Computed values

[BLYP+U] Mn2As2O7 (C2/m), (110) surface, 15.7 Å film (remark: not the ground state; doubtful: it includes the strain energy of another functional's geometry): surface energy per unit area = 0.22 J/m²
[HSE] Sr6Cd4GeP7 (Cm), far pair (remark: doubtful: it includes the strain energy of another functional's geometry): pair binding energy (negative = bound) = 0.651 eV
[PBEsol+SOC] (10-10) GdNiAl surface (P-62m), 5.9 Å film: DOS near EF (about ±0.2 eV) = 1.066 states/eV per atom, highest spin magnetic moment among all atomic sites = 6.773 μ_B, max. abs. orbital moment on a single atom = 0.104 μ_B
[HSE] (100) Cu2GeSe2Te surface (Imm2), 8.1 Å film: theoretical minimum direct energy gap = 0.530 eV
[r²SCAN] Y2VIr3 (R-3m), Ta incorporated on the vanadium sublattice, 1 in 4: ΔE_sub = -0.18 eV
[LDA] (11-20) NiAuSnSb surface (P3m1), 6.2 Å film: E_vac − EF = 4.75 eV
[LDA] Ru2InSn (P4/mmm), neutral Sn-site vacancy, 32-atom cell, from the pure elements (remark: doubtful: it includes the strain energy of another functional's geometry): formation enthalpy = 3.67 eV
[LDA] ZrHf2Se5S (Cm) (remark: doubtful: it includes the strain energy of another functional's geometry): ΔH_mix relative to ZrHf2Se6 (P-31m) and ZrHf2S6 (P-31m) = 1.109 meV per atom
[HSE] AlB3P3As (Pm), neutral As vacancy, 32-atom cell: theoretical HOMO-LUMO energy gap ΔEHL = 0.000 eV, net spin magnetic moment per cell = 1 μ_B, highest spin magnetic moment among all atomic sites = 0.266 μ_B
[mBEEF] Mo2GaB (P6_3/mmc): DOS near EF (about ±0.4 eV) = 0.440 states/eV per atom
[LDA] ZnTe (R-3m), freestanding sheet, 1 layer: IP = 5.02 eV [lab value: ZnTe (phase not stated): ionisation energy = 5.76 eV (photothreshold)]
[GGA-PBEsol] La2YSb2 (P4/mbm), neutral La-site vacancy, 30-atom cell, from the pure elements: formation enthalpy = 2.37 eV
[vdW-DF3-opt2] TiMoSe3Te (P3m1), S incorporated on the Se sublattice (site 2 of 3), 1 in 12: ΔE_sub = -0.44 eV
[B3LYP] FeNbO4 (C2/m), N incorporated on the O sublattice (site 2 of 4), 1 in 24 (remark: not the ground state): theoretical largest Eg near the Fermi energy = 2.700 eV, theoretical HOMO-LUMO energy gap ΔEHL = 2.700 eV, net spin magnetic moment per cell = 29 μ_B, highest spin magnetic moment among all atomic sites = 4.076 μ_B [lab value: undoped FeNbO4 (alloy, Pbcn): band gap = 2.08 eV (photoelectrochemical spectral response)]
[r²SCAN+rVV10] (100) SrPd2Ge2 surface (I4/mmm), 6.6 Å film: E_vac − EF = 3.70 eV
[r²SCAN] Be2Zn5S4Se3 (R3m): lattice constant a = 3.794 Å, c-axis length = 65.33 Å